DFT results

Crystal; Space group; Functional; Crystal density [g cm⁻³]; avg. NN distance rNN [Å]; Unit-cell parameter a [Å]; Mean Mo-site bond distance (CN = 4) [Å]; measured
MoSnO4; P2_13, no. 198; DFT (r2SCAN); 4.698; 1.832; 7.331; 1.768; a = 7.263 Å (powder XRD)